Band gap, by material and method

full-Heusler Co2MnSi
- expt.: 0 eV (full-Heusler, metallic, no gap)
- calculated, PBE: 0.00 eV
- calculated, PBEsol+SOC: 0.00 eV
- calculated, MS-PBEl: 0.00 eV
- calculated, HSE06: 0.00 eV
- calculated, r2SCAN: 0.00 eV
- calculated, LDA: 0.00 eV
- calculated, PBEsol: 0.00 eV
- calculated, r2SCAN+rVV10: 0.00 eV

B2 RuAl (Pm-3m)
- expt.: 0 eV (metallic, no gap)
- calculated, AM05: 0.00 eV
- calculated, GW (G0W0@PBEsol): 0.00 eV
- calculated, v2-sregTM: 0.00 eV
- calculated, HSE06: 0.00 eV
- calculated, r2SCAN: 0.00 eV
- calculated, LDA: 0.00 eV
- calculated, PBEsol: 0.00 eV
- calculated, SCAN: 0.00 eV

pyrite-type RuS2 (Pa-3)
- expt.: 1.3 eV (pyrite, indirect, approximate, optical absorption)
- expt.: 1.25 eV (pyrite, n-type)
- expt.: 1.4 eV (laurite, approximate value)
- calculated, PBEsol: 0.49 eV
- calculated, r2SCAN: 0.88 eV
- calculated, PBE: 0.57 eV
- calculated, PBE0: 2.54 eV
- calculated, GW (G0W0@PBE): 0.54 eV
- calculated, GW (G0W0@HSE06): 1.39 eV
- calculated, HSE06: 1.73 eV
- calculated, GW (G0W0@PBEsol): 0.55 eV

olivine-type Yb2ZnS4
- expt.: 2.5 eV (olivine type)
- calculated, HSE06: 1.79 eV
- calculated, r2SCAN: 0.00 eV